{"formula": "AgCu2Al", "sg": "R3m", "case": "at 4.5 GPa", "xc": "r2SCAN", "average volume per atom [Å³/atom]": 13.2}
{"formula": "NbHf2ZrN4", "sg": "Cmmm, No. 65", "xc": "PBEsol", "average volume per atom [Å³/atom]": 11.2}
{"formula": "Lu2AsBi", "sg": "R-3m, No. 166", "xc": "PBE+D3", "average volume per atom [Å³/atom]": 26.0}
{"formula": "ZrLa4Si2O12", "sg": "R-3, No. 148", "case": "(0001)-plane biaxial strain: -1.6%", "xc": "r2SCAN", "average volume per atom [Å³/atom]": 11.6}
{"formula": "ZrNbC2", "sg": "P4/mmm", "xc": "PBE+rVV10L", "average volume per atom [Å³/atom]": 12.1}
{"formula": "Co6TaTi", "sg": "P4/mmm, No. 123", "case": "(100)-plane biaxial strain: +4.5%", "xc": "MACE-MPA-0 (machine-learned potential)", "average volume per atom [Å³/atom]": 12.3}
{"formula": "In2PI", "sg": "P3m1, No. 156", "xc": "PBE+D3(BJ)", "average volume per atom [Å³/atom]": 28.7}
{"formula": "cubic GaV4S8", "case": "-1.2% axial strain in the [001] direction", "xc": "CHGNet 0.3.0 (machine-learned potential)", "average volume per atom [Å³/atom]": 17.6, "lab value": "unstrained GaV4S8 (F-43m): volume = 17.34 Å³/atom (diffraction)"}
{"formula": "tetragonal SiS2", "xc": "PBE", "average volume per atom [Å³/atom]": 23.1, "lab value": "volume = 21.34 Å³/atom (diffraction)"}
{"formula": "tausonite (TiSrO3)", "case": "P = 2 GPa", "xc": "PET-MAD-S 1.6+D3(BJ) (machine-learned potential)", "average volume per atom [Å³/atom]": 11.7, "lab value": "TiSrO3 (Pm-3m) at ambient pressure: volume = 11.91 Å³/atom (diffraction)"}
{"formula": "ordered PbS0.5Se0.5", "sg": "R-3m, No. 166", "xc": "PBEsol", "average volume per atom [Å³/atom]": 26.9}
{"formula": "Mo2Ta2S5Se3", "sg": "Pm, No. 6", "case": "(001)-plane biaxial strain: -0.5%", "xc": "PBE+D3(BJ)", "average volume per atom [Å³/atom]": 18.8}
{"formula": "NiPtGeSi", "sg": "Pm, No. 6", "case": "(100)-plane biaxial strain: -1%", "xc": "PBEsol", "average volume per atom [Å³/atom]": 13.8}
{"formula": "RuAs", "sg": "P6_3/mmc, No. 194", "xc": "MACE-MPA-0 (machine-learned potential)", "average volume per atom [Å³/atom]": 16.1}
{"formula": "Ni2CoGe6", "sg": "I4/mmm, No. 139", "xc": "PBEsol", "average volume per atom [Å³/atom]": 14.9}
{"formula": "NiIrAs", "sg": "P4/nmm, No. 129", "xc": "PBEsol", "average volume per atom [Å³/atom]": 13.1}